Computed values

TM gives In3Ga2As3Sb2 [I-4m2, No. 119] ([100] axis strained uniaxially by -0.8%) a volume of 28.1 Å³/atom.
MVS predicts that YFe2Ge2 [I4/mmm, No. 139] (biaxial ε∥ = +1.5%, (001) plane) has a density of states within about 0.2 eV of the Fermi level of 0.769 states/eV per atom, a spin polarisation near the Fermi level of -59.66 % and a largest spin moment on one atom of 2.551 μB.
MS0 predicts that AuNCO [Cmcm, No. 63] (remark: doubtful) has a hole mass (harmonic mean over directions) of 0.446 m_e.
SCAN predicts that Rh3Ni3Ag2Al8 [P4/mmm, No. 123] (remark: doubtful: it includes the strain energy of another functional's geometry) has a formation energy of -0.75 eV/atom.
LDA gives V3S5Se [P3m1] a net magnetic moment of 0.15 μB/atom.
MACE-MPA-0 (machine-learned potential) gives CuRhAl12 [R-3, No. 148] a bulk modulus of 97 GPa.
r2SCAN gives In2GaBSb4 [I-42m, No. 121] a density of 5.756 g/cm³, a mean distance to the nearest neighbour of 2.500 Å, a lattice constant a of 6.095 Å, a lattice constant c of 12.38 Å and a mean distance from the Sb site to its first shell of neighbours of 2.334 Å.
rVV10 gives C14H8Fe2N6O4S4 [P-1, No. 2] (under 4 GPa pressure) a largest spin moment on one atom of 0.991 μB.
PBEsol predicts that LiCrTe2 [P-3m1, No. 164] has a shear modulus (Hill average) of 26.23 GPa, a Young's modulus (Hill average) of 65.35 GPa, an elastic constant C11 of 94.20 GPa, an elastic constant C12 of 30.42 GPa, an elastic constant C13 of 28.87 GPa and an elastic constant C33 of 45.73 GPa.
SevenNet-0 (machine-learned potential) gives NbMoAl6 [P4/mmm, No. 123] ([001] axis strained uniaxially by -1.5%) an energy relative to the unstrained cell of 1.002 meV/atom and a uniaxial stress, positive in tension of -1.565 GPa.
r2SCAN predicts that CuRhF6 [P-3, No. 147] (remark: doubtful: the run may have ended in a false, metastable or unconverged electronic or spin state) has a density of 5.059 g/cm³, a mean distance to the nearest neighbour of 1.924 Å, a lattice constant a of 4.873 Å and a lattice constant c of 13.43 Å.
PBEsol predicts that CaTe2O5 [C2/c] has a hole mass (harmonic mean over directions) of 2.200 m_e.
PBEsol gives Pd3NiAu2 [P4/mmm] an elastic constant C33 of 224.7 GPa, an elastic constant C44 of 85.57 GPa, a largest spin moment on one atom of 0.848 μB, a Poisson's ratio (Hill average) of 0.373, a longitudinal speed of sound in a polycrystal of 4.281 km/s and a transverse speed of sound in a polycrystal of 1.927 km/s.
PET-OMat-S (machine-learned potential) gives B1 ZnS (biaxial ε∥ = -0.8%, (001) plane) an energy relative to the unstrained cell of 0.921 meV/atom and a mean in-plane stress, positive in tension of -1.098 GPa.
PET-OMat-S (machine-learned potential) gives V11Co [Immm] (+1.2% uniaxial strain along [001]) an energy relative to the unstrained cell of 0.268 meV/atom and a uniaxial stress, positive in tension of 0.572 GPa.
HSE06 predicts that Cs4CdBi2Cl12 [R-3m] has a theoretical smallest direct gap of 3.974 eV and a hole mass (harmonic mean over directions) of 1.317 m_e. In the lab, Cs4CdBi2Cl12 (R-3m) shows an optical gap of 3.2 eV (powder, diffuse reflectance).
r2SCAN+rVV10 gives MoSnSe4 [Imm2] (on the lattice of ZrSnSe4) a net magnetic moment of 0.33 μB/atom.
MACE-MPA-0 (machine-learned potential) predicts that Na2ZrTeO6 [R-3, No. 148] has a lowest optical phonon at the zone centre (negative if imaginary) of 49.21 cm⁻¹.
PBEsol predicts that Zr2TiBi [Cmcm] (-0.75% uniaxial strain along [001]) has a density of states within about 0.2 eV of the Fermi level of 1.107 states/eV per atom, an energy relative to the unstrained cell of 0.265 meV/atom and a uniaxial stress, positive in tension of -0.430 GPa.
PBEsol predicts that LuTaO4 [I41/a] has a volume of 11.7 Å³/atom. In the lab, LuTaO4 (P2/c) shows a volume of 11.92 Å³/atom (diffraction).
HSE06+D3(BJ) gives C4H4GaI3N2 [P-1] (at 4 GPa) a theoretical smallest direct gap of 3.115 eV.
PET-OMat-S (machine-learned potential) predicts that NiNbO3 [R-3c, No. 167] has a bulk modulus of 189 GPa.
r2SCAN+rVV10 predicts that HfNbSe2Te2 [C2/m, No. 12] (biaxial ε∥ = -0.5%, (100) plane) has a longest distance from Nb to its first shell of neighbours of 2.806 Å and a strain normal to the (100) plane of 0.317 %.
N12 predicts that Ta6W5Nb [Immm] (-1% biaxial strain in the (001) plane) has a density of states within about 0.4 eV of the Fermi level of 0.878 states/eV per atom.
WC gives NiCu [P3m1, No. 156] a theoretical band gap of 0.00 eV.
PBEsol gives MgGa2SnN4 [Pmm2, No. 25] a theoretical band gap of 0.44 eV.
mBEEF predicts that BaFeSO6 [P312, No. 149] has a net magnetic moment of 0.22 μB/atom.
LDA predicts that K2CaI4 [I4/mmm, No. 139] (remark: doubtful) has a mean electron effective mass of 0.53 m_e.
r2SCAN predicts that NiAlPb [F-43m, No. 216] has a bulk modulus of 92 GPa.
PET-OMat-S (machine-learned potential) gives HgBe3S3Te [R3m, No. 160] (remark: without LO-TO splitting) a highest zone-center phonon frequency of 583 cm-1.
HSE06 gives In2TaNbO8 [P2] a theoretical band gap of 4.97 eV.
PBEsol gives Sc2In2As3F3 [C2] (remark: doubtful: the gap is so narrow that the bands may be inverted) a mean electron effective mass of 0.17 m_e.